{"compound": "Tl2TiF6", "space_group": "P-3m1", "method": "r2SCAN", "average volume per atom [Å^3/atom]": 16}
{"compound": "In2Ga4Se3S3", "space_group": "No. 8", "method": "r²SCAN+D3(BJ)", "average volume per atom [Å^3/atom]": 25}
{"compound": "HfZr3C2Si2", "space_group": "No. 6", "method": "MACE-MPA-0 (machine-learned potential)", "average volume per atom [Å^3/atom]": 15}
{"compound": "Mg2TeSe", "space_group": "P-4m2", "method": "r²SCAN+rVV10", "average volume per atom [Å^3/atom]": 29}
{"compound": "Ca2N", "space_group": "No. 166", "method": "PBEsol", "average volume per atom [Å^3/atom]": 23, "experiment": "volume 24.02 Å³/atom (298 K, diffraction)"}
{"compound": "Hf2BO", "space_group": "R-3m", "method": "MACE-MPA-0 (machine-learned potential)", "average volume per atom [Å^3/atom]": 13}
{"compound": "Sc3GaAl2N6", "space_group": "C2/m", "method": "PBEsol", "average volume per atom [Å^3/atom]": 10}
{"compound": "cubic GaAs", "method": "LDA", "average volume per atom [Å^3/atom]": 23, "experiment": "volume 22.59 Å³/atom (diffraction)"}
{"compound": "HfGe5N4O6", "space_group": "No. 8", "method": "r²SCAN+rVV10", "average volume per atom [Å^3/atom]": 11}
{"compound": "Li2NaAgS2", "space_group": "No. 115", "method": "LDA", "average volume per atom [Å^3/atom]": 17}
{"compound": "KH2P", "space_group": "No. 11", "method": "MACE-MPA-0+D3(BJ) (machine-learned potential)", "average volume per atom [Å^3/atom]": 18}
{"compound": "Ga3PAs2", "space_group": "Imm2", "method": "PBEsol", "average volume per atom [Å^3/atom]": 22}